Simulation summary

monoclinic Cu2SiS3 [Cc], +1.8% shear strain between [010] and [100]
functional: MACE-MPA-0 (machine-learned potential)
remark: without LO-TO splitting
highest phonon wavenumber at q = 0 (without LO–TO splitting): 512 cm^-1

Ba2LaRuO6 [R-3], +1.5% biaxial strain in the (0001) plane
functional: HISS
remark: not the ground state; without LO-TO splitting
highest phonon wavenumber at q = 0 (without LO–TO splitting): 774 cm^-1

Ga3AlP2As2 [R3m], +2% biaxial strain in the (11-20) plane
functional: r²SCAN
remark: without LO-TO splitting
highest phonon wavenumber at q = 0 (without LO–TO splitting): 419 cm^-1

ordered PbS<sub>0.75</sub>Se<sub>0.25</sub> [P4/mmm]
functional: r²SCAN
remark: without LO-TO splitting
highest phonon wavenumber at q = 0 (without LO–TO splitting): 209 cm^-1

In<sub>4</sub>NAs<sub>2</sub>Bi [P3m1]
functional: PET-MAD-S 1.6 (machine-learned potential)
remark: without LO-TO splitting
highest phonon wavenumber at q = 0 (without LO–TO splitting): 489 cm^-1

B<sub>5</sub>Bi<sub>2</sub>As<sub>2</sub>Sb [R3m], +1% biaxial strain in the (0001) plane
functional: GGA-PBEsol
remark: without LO-TO splitting
highest phonon wavenumber at q = 0 (without LO–TO splitting): 659 cm^-1

CaAgI5Br [P1], on the lattice of SrAgI5Br
functional: PET-OMAD-S (machine-learned potential)
remark: without LO-TO splitting
highest phonon wavenumber at q = 0 (without LO–TO splitting): 169 cm^-1

magnesium metavanadate [C2/m], -1.2% uniaxial strain along [100]
functional: r²SCAN
remark: doubtful: a label or description may not fit the structure that was computed; without LO-TO splitting
highest phonon wavenumber at q = 0 (without LO–TO splitting): 1010 cm^-1
measured: unstrained MgV2O6 (C2/m): highest zone-centre phonon = 925 cm⁻¹ (powder, Raman)

ZrAu<sub>2</sub>Ga [I4/mmm]
functional: PET-OMAD-S (machine-learned potential)
remark: without LO-TO splitting
highest phonon wavenumber at q = 0 (without LO–TO splitting): 168 cm^-1

In<sub>2</sub>Al<sub>2</sub>N<sub>3</sub>P [Cm], +1% uniaxial strain along [001]
functional: PET-OMat-S+D3(BJ) (machine-learned potential)
remark: without LO-TO splitting
highest phonon wavenumber at q = 0 (without LO–TO splitting): 676 cm^-1

CrB-type vanadium monoboride
functional: HISS
remark: without LO-TO splitting
highest phonon wavenumber at q = 0 (without LO–TO splitting): 811 cm^-1

Rb<sub>2</sub>TaNbO<sub>6</sub> [Imm2]
functional: r²SCAN
remark: without LO-TO splitting
highest phonon wavenumber at q = 0 (without LO–TO splitting): 876 cm^-1

Sc<sub>2</sub>InN<sub>3</sub> [P-3m1]
functional: r²SCAN
remark: without LO-TO splitting
highest phonon wavenumber at q = 0 (without LO–TO splitting): 632 cm^-1

Ba<sub>2</sub>CuAuO<sub>4</sub> [P4/mmm], -3% biaxial strain in the (100) plane
functional: r²SCAN
remark: without LO-TO splitting
highest phonon wavenumber at q = 0 (without LO–TO splitting): 659 cm^-1

InAl<sub>4</sub>BSb<sub>6</sub> [P3m1]
functional: r²SCAN
remark: without LO-TO splitting
highest phonon wavenumber at q = 0 (without LO–TO splitting): 545 cm^-1

RbMg4P2As [P4/mmm], +3.6% uniaxial strain along [100], other dimensions held
functional: HSE
remark: without LO-TO splitting
highest phonon wavenumber at q = 0 (without LO–TO splitting): 356 cm^-1

NiAgCu<sub>2</sub> [I-4m2]
functional: HISS
remark: without LO-TO splitting
highest phonon wavenumber at q = 0 (without LO–TO splitting): 231 cm^-1

Mg<sub>3</sub>PbSe<sub>4</sub> [Pmmm]
functional: PET-OMat-S (machine-learned potential)
remark: without LO-TO splitting
highest phonon wavenumber at q = 0 (without LO–TO splitting): 241 cm^-1

Mo<sub>2</sub>TiS<sub>3</sub>Se<sub>3</sub> [R3], on the lattice of Zr2TiS3Se3
functional: r²SCAN+rVV10
remark: without LO-TO splitting
highest phonon wavenumber at q = 0 (without LO–TO splitting): 293 cm^-1

Cd<sub>2</sub>HgZnSe<sub>3</sub>S [Pmm2], -2.4% biaxial strain in the (001) plane
functional: r²SCAN
remark: without LO-TO splitting
highest phonon wavenumber at q = 0 (without LO–TO splitting): 273 cm^-1

TaSi<sub>7</sub>C<sub>2</sub>Ge<sub>6</sub> [Imm2]
functional: GGA-PBEsol
remark: without LO-TO splitting
highest phonon wavenumber at q = 0 (without LO–TO splitting): 629 cm^-1

Cd2HgZnS4 [R3m], +3% uniaxial strain along [1-100], other dimensions held
functional: r²SCAN
remark: without LO-TO splitting
highest phonon wavenumber at q = 0 (without LO–TO splitting): 311 cm^-1

chalcopyrite magnesium silicon nitride
functional: r²SCAN
remark: without LO-TO splitting
highest phonon wavenumber at q = 0 (without LO–TO splitting): 887 cm^-1
measured: MgSiN2 (wurtzite-derived orthorhombic, Pna21): highest zone-centre phonon = 1026 cm⁻¹ (powder, Raman)

Cs<sub>2</sub>RuClBr<sub>5</sub> [I4mm]
functional: PET-OMat-S (machine-learned potential)
remark: without LO-TO splitting
highest phonon wavenumber at q = 0 (without LO–TO splitting): 282 cm^-1

BaSrCuGa [R3m]
functional: HSE
remark: without LO-TO splitting
highest phonon wavenumber at q = 0 (without LO–TO splitting): 152 cm^-1

Ge<sub>2</sub>N<sub>2</sub>O [Cmc2<sub>1</sub>], +1.6% biaxial strain in the (001) plane, other dimensions held
functional: GGA-PBEsol
remark: without LO-TO splitting
highest phonon wavenumber at q = 0 (without LO–TO splitting): 871 cm^-1

ordered Cd<sub>0.2</sub>Hg<sub>0.8</sub>S [Imm2]
functional: r²SCAN
remark: without LO-TO splitting
highest phonon wavenumber at q = 0 (without LO–TO splitting): 278 cm^-1

Mg<sub>2</sub>CdSc<sub>6</sub>In<sub>3</sub> [C2/m], +2.4% biaxial strain in the (100) plane, other dimensions held
functional: GGA-PBEsol
remark: without LO-TO splitting
highest phonon wavenumber at q = 0 (without LO–TO splitting): 274 cm^-1

AgGa<sub>2</sub>AsS<sub>2</sub> [I-4m2], at 1 GPa
functional: MACE-MPA-0 (machine-learned potential)
remark: without LO-TO splitting
highest phonon wavenumber at q = 0 (without LO–TO splitting): 315 cm^-1

Li<sub>2</sub>CdGeS<sub>3</sub>Se [Cm]
functional: HSE
remark: without LO-TO splitting
highest phonon wavenumber at q = 0 (without LO–TO splitting): 389 cm^-1

MgZn<sub>3</sub>Ge<sub>4</sub>As<sub>8</sub> [P1], on the lattice of MgZn3Si4As8
functional: HSE
remark: without LO-TO splitting
highest phonon wavenumber at q = 0 (without LO–TO splitting): 336 cm^-1

La2Zr2O5Se2 [I4/mmm], at 6 GPa
functional: PET-MAD-S 1.6 (machine-learned potential)
remark: without LO-TO splitting
highest phonon wavenumber at q = 0 (without LO–TO splitting): 863 cm^-1